Calculations on La3Ru2Si3 (lanthanum ruthenium silicide) (#12) with r²SCAN+D3(BJ) yield a ΔEf of -0.65 eV atom⁻¹.
With MS-B86bl, we obtain for epsilon-Cu3Sn (#59) a calculated Eg of 0.00 eV. Experimentally, Cu3Sn (phase not stated) has a band gap of 0 eV (a metal, no gap).
Calculations on Sr6CSeCl6 (#123) with WC yield a ΔEf of -1.99 eV atom⁻¹.
With PET-OMAD-S (machine-learned potential), we obtain for AgSn2InTe4 (silver tin indium telluride) (#74) (Imma ordering, 62% unlike pairs) a frequency of the highest optical mode at Γ in the computed cell of 139.9 cm^-1 and a total energy with respect to the P2/m-ordered phase of 20.77 meV per atom.
With DFT (r2SCAN), we obtain for Y2SiCrO8 (#82) (in the Y2SiMoO8 lattice) a calculated minimum vertical band gap of 0.958 eV.
With DFT-PBEsol, we obtain for ordered Al0.125Sc0.875N (#166) a ΔEf of -1.98 eV atom⁻¹.
Calculations on FeCr2Te4 (C2/m) with MS0 yield a magnetic moment of 1.18 Bohr magnetons per atom.
Calculations on Rb2GeCl4 (#12) with hybrid DFT (HSE06) yield a volume of 30.4 Å³ per atom.
With PET-OMat-S (machine-learned potential), we obtain for NbSnPtTe6 (niobium tin platinum telluride) (#146) (remark: doubtful: it includes the strain energy of another functional's geometry) a ΔEf of -0.27 eV atom⁻¹.
With SevenNet-l3i5 (machine-learned potential), we obtain for SrNiPdSi (strontium nickel palladium silicide) (#160) a ΔEf of -0.59 eV atom⁻¹.
Calculations on C34H54Te2 (#2) with rVV10 (remark: doubtful: the cell isn't fully relaxed) yield a hole effective mass (harmonic mean over directions) of 1.685 m₀.
Calculations on W2ZnC (R-3m) with DFT-PBEsol yield a K0 of 218 GPa.
With DFT (r2SCAN), we obtain for SrTlO6Br (P312) a me* of 0.48 m₀.
Calculations on Li2TlGaSe4 (lithium thallium gallium selenide) (#39) with hybrid DFT (HSE06) yield a calculated Eg of 1.65 eV.
With DFT (r2SCAN), we obtain for RuGa2 (P4/mmm) a K0 of 128 GPa.
With DFT (LDA), we obtain for Ru6AlSi (ruthenium aluminum silicide) (#123) (remark: doubtful: it includes the strain energy of another functional's geometry) a ΔEf of 0.05 eV atom⁻¹.
Calculations on PdCr2Te4 (palladium chromium telluride) (#12) (in the PdTi2Te4 lattice) with DFT-PBEsol yield a mean nearest-neighbor separation of 2.692 Å and a mean Cr-site bond distance (CN = 6) of 2.699 Å.
With DFT (LDA), we obtain for Li3Dy (Fm-3m) (on the lattice of Mg3Dy) a highest spin moment of any atom of 4.575 μB.
With DFT-PBEsol, we obtain for Cu2HgGeSeTe3 (Cm) a density of electronic states g(E) within roughly 0.2 eV on either side of the Fermi level of 0.078 states/eV per atom.
With DFT (r2SCAN), we obtain for AlB2-type BaGa2 (remark: doubtful) an average band velocity magnitude at EF of 3.577 10⁵ m/s.
Calculations on SrLiP (P63/mmc) with DFT (r2SCAN) yield a volume of 22.3 Å³ per atom.
Calculations on Mn2Fe2Ni3 (R3m) with PET-OMat-S (machine-learned potential) yield an elastic stiffness constant C44 of 85.82 GPa, a νH of 0.211, a polycrystalline longitudinal sound velocity of 5.388 km/s, an isotropic aggregate VS of 3.260 km/s and a θD^el of 487.3 K.
With DFT-PBEsol, we obtain for the Co-Fe-Al-In compound Co6Fe3Al2In (#71) (-1.5% axial strain in the [100] direction) a volume of 11.6 Å³ per atom.
Calculations on SbO2IF8 (#14) (P = 4 GPa) with r²SCAN+D3(BJ)-ATM yield a volume of 11.9 Å³ per atom. Experimentally, SbO2IF8 (P21/c) at ambient pressure has a volume of 14.60 Å³/atom (diffraction).